Simulation summary

SrTiO3 (strontium titanium trioxide) (space group P4mm, No. 99), -0.8% biaxial strain in the (001) plane by GGA-PBEsol => a-axis lattice constant 3.858 angstrom, cell parameter along the c axis 3.935 angstrom, mass density 5.204 g/cm3, average nearest-neighbor distance ⟨d_NN⟩ 2.055 angstrom, minimum distance from Sr to its nearest neighbors 2.683 angstrom, first-shell Sr bond distance (max.) 2.829 angstrom [measured: unstrained SrTiO3 (Pm-3m): density 5.04 g/cm³]
Ag (metallic silver) by SevenNet-0 (machine-learned potential) => V/N 18.1 Å3/atom [measured: volume 17.05 Å³/atom (293 K, diffraction)]
Mn3NiN (manganese nickel nitride) (space group P-4m2, No. 115), -2.4% biaxial strain in the (001) plane by GGA-PBEsol => a-axis lattice constant 3.660 angstrom, cell parameter along the c axis 3.773 angstrom, mass density 7.805 g/cm3, average nearest-neighbor distance ⟨d_NN⟩ 1.983 angstrom, minimum distance from Mn to its nearest neighbors 1.836 angstrom, first-shell Mn bond distance (max.) 1.886 angstrom
NbW2SiGe5 (space group Cm) by GGA-PBE => mean density of states in a window of roughly ±0.2 eV centred on E_F 0.313 states/eV per atom
TaCrS4, isolated sheet by RPBE (remark: not the ground state) => mean density of states in a window of roughly ±0.2 eV centred on E_F 0.374 states/eV per atom, degree of spin polarisation around E_F 44.24 %, maximum local spin moment 2.832 Bohr magnetons
ordered Mg0.5Zn0.5O (space group Cm, No. 8), +1.5% biaxial strain in the (001) plane by GGA-PBEsol => V/N 12.0 Å3/atom
Mo3TiSe3Te5 (space group P3m1, No. 156), +3% biaxial strain in the (0001) plane by rev-vdW-DF2 => V/N 24.8 Å3/atom
antiperovskite AlSc3C (space group Pm-3m, No. 221) by SevenNet-l3i5 (machine-learned potential) => V/N 18.4 Å3/atom
Li2BiCoO4 (space group Cm) by PBE+U => maximum local spin moment 2.760 Bohr magnetons
BaCaSn2O6 (space group P4/mmm), on the lattice of BaCaTi2O6 by r²SCAN => calculated smallest direct gap 4.487 eV
ordered Hf0.5Ti0.5O2 (space group C2/m, No. 12) by GGA-PBEsol (remark: doubtful: it includes the strain energy of another functional's geometry) => ΔH_f -3.37 eV/atom [measured: HfTiO4 (orthorhombic alpha-PbO2 type, disordered, Pbcn): formation enthalpy -2034 kJ/mol, or -3.513 eV/atom (powder, 298 K, oxide-melt solution calorimetry with tabulated oxide enthalpies)]
Zr3TiNb2N6 (space group Pm), +2% uniaxial strain along [100] by GGA-PBE => first-shell N bond distance (max.) 2.412 angstrom, avg. transverse strain ε_T -0.520 %
AlZnScC2 (space group P-4m2, No. 115) by GGA-PBE => calculated bandgap 0.60 eV
Zr3SiO8 (space group R-3m, No. 166) by rigid-ion Morse (force field) => V/N 10.7 Å3/atom
Ti2Ag (space group I4/mmm) by GGA-PBEsol => V/N 16.6 Å3/atom
RuCoSr3O6 (space group C2/c, No. 15) by PBE+U => V/N 13.8 Å3/atom